Sn₂Si₂Ge₃ (P1, No. 1), neutral V_Ge defect (site 5 of 6), 42-atom cell
functional: PBEsol
remark: doubtful: a label or description may not fit the structure that was computed
mean outward NN displacement Δr around the defect: -0.558 Å

Sr₃VSi₂O₈ (P-3m1, No. 164), neutral v_Sr defect (6-fold site), 42-atom cell
functional: r2SCAN
mean outward NN displacement Δr around the defect: 0.126 Å
largest atomic shift in the host crystal: 0.518 Å

Sr₂ScO₃F (P4/nmm, No. 129), neutral V_F defect, 28-atom cell
functional: HSE06
theoretical largest spacing between adjacent energy levels near the Fermi level: 2.405 eV
theoretical HOMO-LUMO energy gap ΔEHL: 0.966 eV
total spin moment ms of the cell: 1 Bohr magnetons
maximum atom-resolved spin moment: 0.033 Bohr magnetons
experimental value: undoped Sr2ScO3F (K2MgF4-type layered perovskite, I4/mmm): band gap = 5.38 eV (powder, diffuse reflectance spectroscopy)

AgAuCl₄ (C2/c, No. 15), freestanding sheet, 2 layers
functional: optB88-vdW
remark: doubtful
harmonic average of the effective mass of holes over crystal directions: 1.582 m0